Computed values

optB88-vdW run on hcp Re (space group P63/mmc) finished: isotropic shear modulus = 170 GPa, isotropic Young's modulus = 440 GPa, isotropic Poisson's ratio = 0.297, elastic constant C11 = 600 GPa, elastic constant C12 = 264 GPa, elastic constant C13 = 219 GPa [experiment: shear modulus 178 GPa (hexagonal), Young's modulus 461 GPa (polycrystal, 293 K, as wrought), Poisson's ratio 0.29 (single crystal, Hill average of measured single-crystal constants), C11 618.2 GPa (hexagonal, single crystal, 298 K), C12 275.3 GPa (hexagonal, single crystal, 298 K), C13 207.8 GPa (hexagonal, single crystal, 298 K)]
optB86b-vdW run on orthorhombic MoBr₃ (space group Pmmn) finished: lattice constant a = 6.021 Å, lattice constant b = 11.397 Å, lattice constant c = 6.589 Å [experiment: a = 6.077, b = 11.442, c = 6.605 Å (298 K, diffraction, on the paper's own axes)]
OFR2 run on trigonal Pd₃P₂S₈ (space group P3̄m1) finished: formation energy = -0.35 eV/atom
DFT (PBEsol) run on NaI (space group Fm-3m) finished: highest phonon at Γ with LO-TO splitting = 172 cm⁻¹, LO phonon at Γ = 172 cm⁻¹ [experiment: zone-centre LO phonon 170 cm⁻¹ (NaCl structure, 100 K, inelastic neutron scattering)]
rev-vdW-DF2 run on monoclinic CaB₄O₇ (space group P2₁/c) finished: lattice constant a = 7.799 Å, lattice constant b = 9.897 Å, lattice constant c = 14.431 Å, cell angle β = 121.55 degrees
an optimally tuned hybrid with spin-orbit coupling run on orthorhombic Ba₂BiInS₅ (space group Cmc2₁), on the r2SCAN+rVV10 structure finished: calculated band gap = 2.35 eV [experiment: optical gap 1.55 eV (powder, 298 K, diffuse reflectance)]
DFT-LDA run on Sr3Cu2Sc2O5S2 (space group I4/mmm) finished: lattice constant a = 4.003 Å, lattice constant c = 25.224 Å [experiment: a = 4.07, c = 26.02 Å (powder X-ray diffraction)]
DFT (r2SCAN) run on orthorhombic GdNi (space group Cmcm) finished: lattice constant a = 3.793 Å, lattice constant b = 10.389 Å, lattice constant c = 4.161 Å [experiment: a = 3.764, b = 10.329, c = 4.242 Å (diffraction, on the paper's own axes)]
DFT (PBEsol) run on alpha-MnSO₄ finished: volume = 12.0 Å³/atom [experiment: volume 12.09 Å³/atom (diffraction)]
r2SCAN+D3 run on α-Li₃N finished: formation energy = -0.50 eV/atom [experiment: formation enthalpy -165 kJ/mol (298 K)]
mBJ run on wurtzite-stannite Cu₂MgSiS₄, on the r2SCAN structure finished: calculated least direct gap = 2.63 eV [experiment: band gap 3.2 eV (orthorhombic)]
DFT (r2SCAN) run on cubic CaB₆ (space group Pm3̄m) finished: isotropic shear modulus = 92.4 GPa, isotropic Poisson's ratio = 0.251, elastic constant C11 = 453 GPa, elastic constant C12 = 5.7 GPa, elastic constant C13 = 5.7 GPa, elastic constant C33 = 453 GPa
optB88-vdW run on Magnéli phase W₁₀O₂₉ finished: formation energy = -2.38 eV/atom [experiment: formation enthalpy -16200 kJ/mol for W20O58 (monoclinic)]
vdW-DF3-opt2 run on monoclinic Li2ZrO3 (space group C2/c) finished: formation energy = -2.93 eV/atom [experiment: formation enthalpy -1760.2 kJ/mol, or -3.0405 eV/atom (298.15 K)]
HSE06+D3 run on roquesite (CuInS₂) (remark: without LO-TO splitting) finished: highest zone-center phonon = 343 cm-1 [experiment: highest zone-centre phonon 328 cm⁻¹ (infrared spectroscopy)]
rev-vdW-DF2 run on wurtz-kesterite Li₂ZnSnSe₄ finished: calculated band gap = 1.45 eV [experiment: band gap 2.0 eV (monoclinic)]
vdW-DF2 run on hexagonal ZrIrSn (space group P6̄2c) finished: lattice constant a = 7.564 Å, lattice constant c = 7.621 Å [experiment: a = 7.321, c = 7.322 Å (single crystal, single-crystal X-ray diffraction)]
DFT-LDA run on ZnAl₂O₄ spinel (remark: the highest of several) finished: LO phonon at Γ = 825 cm⁻¹
optB88-vdW run on rhombohedral B₄C finished: bulk modulus = 225 GPa [experiment: bulk modulus 254 GPa (rhombohedral, 298 K)]
optB88-vdW run on orthorhombic SnSe (space group Pnma) finished: isotropic shear modulus = 16.6 GPa, isotropic Young's modulus = 41.5 GPa, isotropic Poisson's ratio = 0.253, elastic constant C11 = 52.6 GPa, elastic constant C12 = 9.9 GPa, elastic constant C13 = 13.6 GPa [experiment: shear modulus 16 GPa (α), Young's modulus 39 GPa (α), Poisson's ratio 0.22 (α)]
optB88-vdW run on haydeeite (Cu₃Mg(OH)₆Cl₂) finished: lattice constant a = 6.267 Å, lattice constant c = 5.755 Å [experiment: a = 6.273, c = 5.747 Å (293 K, diffraction)]
DFT (PBEsol) run on orthorhombic TbFeO₃ (space group Pnma) (remark: 4f moments left out) finished: spin moment of Fe = 3.43 μB [experiment: ordered moment 4.8 μB (for Fe, 97 K)]
HSE06+D3 run on calcite-type FeBO₃ (remark: D3 may have made this false; the highest polar mode's) finished: TO phonon at Γ = 1240 cm⁻¹
r2SCAN+D3 run on orthorhombic KH₃Se₂O₆ (space group Pbcn) finished: lattice constant a = 15.959 Å, lattice constant b = 6.115 Å, lattice constant c = 6.271 Å